First-principles data

Task: estimate the r2SCAN result for ScTe [P63/mmc] (-0.8% biaxial strain in the (0001) plane).
Answer: volume 25 Å³/atom
As measured, unstrained ScTe (P63/mmc) has a volume of 24.71 Å³/atom (293 K, diffraction).

Task: estimate the PBEsol result for RuW$_2$Ta$_3$ [P4/mmm, #123].
Answer: volume 16 Å³/atom

Q: What does PBE0 give for AgYSe$_2$ [Pmm2, #25]?
A: The volume is 24 Å³/atom.

Q: What does MACE-MPA-0 (machine-learned potential) give for Mg$_3$BN$_3$ (magnesium boronitride) [P4/mmm, #123] (-1.6% equibiaxial strain in (001))?
A: The volume is 11 Å³/atom.
Experiment gives unstrained Mg3BN3 (P63/mmc) a volume of 12.46 Å³/atom (diffraction).

Task: estimate the PBEsol result for YVSe4 [I41/a].
Answer: volume 24 Å³/atom

Q: What does PBEsol give for Zn$_6$CuHf [P4/mmm, #123]?
A: The volume is 14 Å³/atom.

Task: estimate the r2SCAN result for AlNiMoW [F$\bar{4}$3m, #216].
Answer: volume 14 Å³/atom

Q: What does r2SCAN+D3(BJ)-ATM give for wurtzite cadmium monosulfide?
A: The volume is 25 Å³/atom.
As measured, CdS (P63mc) has a volume of 25.12 Å³/atom (diffraction).